{"formula": "Ti4S2Se3Te3", "sg": "P3m1", "case": "Sb substitutional on Te (site 3 of 3), 1/9 substitution", "xc": "PET-OMat-S (machine-learned potential)", "remark": "doubtful: it includes the strain energy of another functional's geometry", "substitution energy E_sub [eV]": 1.05}
{"formula": "Mg2PBr", "sg": "R3m", "case": "(11-20) surface plane, 16.9 Å thin film", "xc": "PBE0@PBE", "calculated energy gap [eV]": 2.26}
{"formula": "Ti3CN2", "sg": "P-3m1", "case": "(10-10) surface plane, 10.4 Å thin film", "xc": "DFT (PBE)", "remark": "doubtful: the average over energy may be far from the value at the Fermi level itself, and can even change the other way", "density of states within about 0.2 eV of the Fermi energy [states/eV per atom]": 0.385}
{"formula": "GeSiO4", "sg": "C2", "case": "(001) surface plane, 19.0 Å thin film", "xc": "DFT (PBE)", "remark": "doubtful: it includes the strain energy of another functional's geometry", "surface formation energy [J m⁻²]": 1.23}
{"formula": "BiGaPt6", "sg": "P4/mmm", "case": "Ge substitutional on Ga, 1/4 substitution", "xc": "MACE-MPA-0 (machine-learned potential)", "substitution energy E_sub [eV]": 0.70}
{"formula": "AgLi2Ge", "sg": "Fm-3m", "case": "(110) surface plane, 4.4 Å thin film", "xc": "DFT-LDA", "calculated energy gap [eV]": 0.00}
{"formula": "elemental silicon", "xc": "r2SCAN meta-GGA", "calculated energy gap [eV]": 0.81, "measured": "band gap = 1.1 eV (diamond cubic)"}
{"formula": "Sc2Pt3Si2", "sg": "Pbam", "case": "(010) surface, 4.3 Å film", "xc": "DFT (PBEsol)", "density of states within about 0.2 eV of the Fermi energy [states/eV per atom]": 0.688}
{"formula": "hcp Y", "sg": "P63/mmc", "case": "neutral Y interstitial, 36-atom cell", "xc": "r2SCAN meta-GGA", "maximum host-atom displacement [Å]": 0.408}
{"formula": "GaAl2In9As12", "sg": "Cm", "xc": "DFT-LDA", "remark": "doubtful: it includes the strain energy of another functional's geometry", "E_mix (ref. In3AlAs4 and In3GaAs4, both R3m) [meV atom⁻¹]": 0.844}
{"formula": "ZnO", "sg": "F-43m", "xc": "DFT (PBEsol)", "polycrystalline P-wave velocity [km s⁻¹]": 5.877, "polycrystalline transverse sound velocity [km s⁻¹]": 2.609, "Debye temperature (elastic) [K]": 384.6, "measured": "ZnO (P63mc): longitudinal speed of sound = 6.33 km/s, transverse speed of sound = 2.86 km/s (298 K), Debye temperature = 419 K (298 K, from elastic constants, sound velocities)"}
{"formula": "W3GeSi5", "sg": "Fmm2", "case": "(100) surface plane, 4.6 Å thin film", "xc": "r²SCAN+SOC", "remark": "doubtful: it includes the strain energy of another functional's geometry", "surface formation energy [J m⁻²]": 2.21}
{"formula": "Lu3Pt2NiBi3", "sg": "Imm2", "xc": "PET-OMat-S+D3(BJ) (machine-learned potential)", "polycrystalline shear modulus in the Voigt-Reuss-Hill approximation [GPa]": 51.18, "Hill-averaged Young's modulus [GPa]": 131.6, "Poisson's ratio (Voigt–Reuss–Hill average)": 0.285, "polycrystalline P-wave velocity [km s⁻¹]": 3.634, "polycrystalline transverse sound velocity [km s⁻¹]": 1.991, "Debye temperature (elastic) [K]": 232.8}
{"formula": "CdPbI4", "sg": "P2/m", "case": "two-dimensional crystal, layer number N = 1", "xc": "DFT-LDA", "ionization energy [eV]": 6.34}
{"formula": "SnAl2O5", "sg": "Cmcm", "xc": "rigid-ion Morse (force field)", "V/N [Å³ per atom]": 10.8}
{"formula": "molybdenum", "case": "(001) surface plane, 11.1 Å thin film", "xc": "DFT (PBE)", "density of states within about 0.2 eV of the Fermi energy [states/eV per atom]": 0.997}
{"formula": "CuAu-I ordered GaInAs2", "sg": "P-4m2", "case": "neutral vacant Ga site, supercell size: 32 atoms, reference: pure elements", "xc": "PET-OMAD-S (machine-learned potential)", "defect formation enthalpy ΔH_f [eV]": 2.90}
{"formula": "YbNaS2", "sg": "R-3m", "case": "(11-20) surface plane, 3.9 Å thin film", "xc": "DFT (PBEsol)", "remark": "4f levels left out", "CBM depth below vacuum [eV]": 2.68}
{"formula": "Ti2CN", "sg": "P4/mmm", "case": "(110) surface plane, 10.6 Å thin film", "xc": "DFT (PBEsol)", "calculated energy gap [eV]": 0.00}
{"formula": "ZnMg5O6", "sg": "C2/m", "case": "neutral vacant O site (next to 5 Mg and 1 Zn), 36 atoms/cell", "xc": "PBEsol+D3(BJ)", "calculated maximum gap around the Fermi energy [eV]": 2.623, "calculated electronic gap between occupied and empty levels [eV]": 2.623}
{"formula": "MoW3GeSi7", "sg": "Amm2", "case": "neutral vacant Si site (next to 1 Mo, 5 Si and 4 W), 24 atoms/cell", "xc": "DFT (PBE)", "average outward movement of the atoms coordinating the defect site [Å]": -0.028, "maximum host-atom displacement [Å]": 0.140}
{"formula": "Ru2NbTi", "sg": "P4/mmm", "case": "(110) surface plane, 6.5 Å thin film", "xc": "RPBE", "density of states within about 0.2 eV of the Fermi energy [states/eV per atom]": 0.775}
{"formula": "molybdenum sulfoselenide", "sg": "P-3m1", "case": "two-dimensional crystal, 4L", "xc": "HSE06@PBE", "calculated energy gap [eV]": 1.17, "measured": "MoSeS (Janus 1H monolayer, P3m1): optical gap = 1.75 eV (monolayer, 77 K, photoluminescence)"}
{"formula": "hcp Hf", "sg": "P63/mmc", "case": "(10-10) surface, 5.5 Å film", "xc": "DFT (PBEsol)", "electron work function [eV]": 4.04, "measured": "Hf (hcp, P63/mmc): work function = 3.9 eV (photoemission)"}